formula & symmetry & case & functional & remark & cell volume per atom [Å^3/atom] & expt. \\
\hline
CdSn4Te5 & I4/mmm & - & PET-OMat-S (machine-learned potential) & - & 32.1 & - \\
ScTl2InCl6 & R3 & -1.5% uniaxial strain along [1-100] & DFT-PBEsol & - & 30.5 & - \\
Ni2PdSi2 & P4/mbm & - & DFT (LDA) & - & 11.6 & - \\
rocksalt InAs & #225 & - & LAK & - & 24.2 & InAs (F-43m): volume 27.79 Å³/atom (diffraction) \\
La2AsTe & R-3m & - & hybrid DFT (HSE06) & - & 31.5 & - \\
SnPt2S4Se2 & P3m1 & +3% uniaxial strain along [1-100] & HSE06+D3(BJ) & - & 19.5 & - \\
Ba2SrO3 & Immm & -3% uniaxial strain along [010] & rigid-ion Morse (force field) & - & 19.1 & - \\
CuInSe2 & P-4m2 & - & r2SCAN+D3(BJ)-ATM & - & 24.3 & CuInSe2 (I-42d): volume 24.29 Å³/atom (diffraction) \\
orthorhombic Au$_{2}$Cs$_{3}$Cl & #71 & - & MACE-MPA-0+D3(BJ) (machine-learned potential) & - & 44.0 & - \\
orthorhombic PtNbTa$_{2}$S$_{8}$ & #25 & - & r2SCAN+D3(BJ) & - & 19.5 & - \\
rhombohedral Cd$_{3}$Sn$_{2}$S$_{2}$Te$_{3}$ & #166 & - & PET-MAD-S 1.6 (machine-learned potential) & doubtful: the cell's symmetry or starting geometry may have kept it from a lower structure & 26.5 & - \\
tetragonal Zn$_{2}$Ru$_{4}$TiGe & #123 & - & PET-OMat-S (machine-learned potential) & - & 13.9 & - \\